Task: estimate the GGA-PBEsol result for SrCa2LiN [P4/mmm] (on the lattice of SrCa2AgN).
Answer: 300 K lattice-scattering resistivity in the basal plane 24.09 uOhm cm, e-ph resistivity at 300 K (I ∥ c) 22.57 uOhm cm, electron-phonon coupling constant λ 0.213 and electron mean free path at 300 K 7.866 nm

Q: What does PET-OMat-S (machine-learned potential) give for ordered In0.6Al0.4As0.8Sb0.2 [Imm2, no. 44]?
A: The incompressibility is 52 GPa.

Task: estimate the GGA-PBEsol result for In2BP3 [I-4m2, no. 119].
Answer: elastic constant C33 155.3 GPa, elastic constant C44 48.70 GPa, νH 0.297, empirical-model Hv 6.088 GPa, isotropic aggregate VP 5.505 km s⁻¹ and polycrystalline transverse sound velocity 2.957 km s⁻¹

Task: estimate the HSE result for Bi4SnS7 [P-3m1, no. 164] (under uniaxial strain of +2.4% in the [11-20] direction, other dimensions fixed).
Answer: computed minimum direct energy gap 1.170 eV

Q: What does optPBE-vdW give for AlGeTe3 [P-31m]?
A: The hole conductivity effective mass (directional harmonic mean) is 0.347 mₑ, the Hill shear modulus is 13.08 GPa, the Hill Young's modulus EH is 33.19 GPa, the elastic constant C11 is 81.33 GPa and the elastic constant C12 is 24.12 GPa.

Task: estimate the PET-OMAD-S (machine-learned potential) result for Mg4GeSe3S2 [Cm, no. 8].
Answer: incompressibility 67 GPa

Task: estimate the r2SCAN+SOC result for In2ZnRh2La [Cccm, no. 66] (remark: doubtful: the cell and its end members may not have kept one structure).
Answer: mixing energy relative to LaRh2Zn3 and LaRh2In3 in the P6/mmm structure 12.19 meV per atom

Task: estimate the rVV10 result for rhombohedral Sb2Te3 ([1-100] axis strained uniaxially by +0.8%).
Answer: computed Eg 0.00 eV
When unstrained Sb2Te3 (rhombohedral, R-3m) is measured, the band gap is 0.3 eV.

Task: estimate the HSE result for WS2 [P6_3/mmc, no. 194] (constrained to the WSe2 lattice).
Answer: computed minimum direct energy gap 1.747 eV
When unstrained WS2 (P63/mmc) is measured, the smallest direct gap is 1.97 eV (spectroscopic ellipsometry).

Task: estimate the r²SCAN result for FrBrCl [C2/m, no. 12] (P = 4 GPa) (remark: without LO-TO splitting).
Answer: highest phonon wavenumber at q = 0 (without LO–TO splitting) 262 cm⁻¹

Q: What does PET-OMat-S (machine-learned potential) give for Ag3Ni2 [R-3m, no. 166]?
A: The elastic constant C44 is 34.23 GPa, the νH is 0.347, the isotropic aggregate VP is 4.255 km s⁻¹, the polycrystalline transverse sound velocity is 2.061 km s⁻¹ and the Debye temperature (elastic) is 280.2 K.

Q: What does r²SCAN give for HP3-SiS2 ((110) in-plane biaxial strain of +0.8%)?
A: The minimum optical phonon frequency ω_min at the Γ point (imaginary modes negative) is 122.0 cm⁻¹, the mean κ_lat (T = 300 K) is 14.69 W/mK, the κL (⊥ c, 300 K) is 13.11 W/mK, the c-axis κ_lat at 300 K is 17.86 W/mK and the isotropic average of the lattice thermal conductivity tensor at 300 K in the absence of isotopic disorder is 14.96 W/mK.

Task: estimate the TM result for InAg2Ca [Fm-3m, no. 225].
Answer: DOS near EF (about ±0.2 eV) 0.431 states/eV per atom

Q: What does HSE give for Ag2PdLa [R3m, no. 160]?
A: The computed Eg is 0.00 eV.

Task: estimate the MACE-MPA-0 (machine-learned potential) result for Mn2ErSi2 [I4/mmm, no. 139] (remark: without LO-TO splitting).
Answer: highest phonon wavenumber at q = 0 (without LO–TO splitting) 356 cm⁻¹

Task: estimate the HSE06+D3 result for AlScCl6 [C2, no. 5] (constrained to the YAlCl6 lattice).
Answer: nearest-neighbor distance averaged over all atoms 2.369 Å and ⟨dNN⟩ (Sc site, 6-fold coordination) 2.522 Å